Simulation summary

HgTe in F-43m | LDA | average volume per atom 33 Å³ per atom [measured: volume = 34.01 Å³/atom (diffraction)]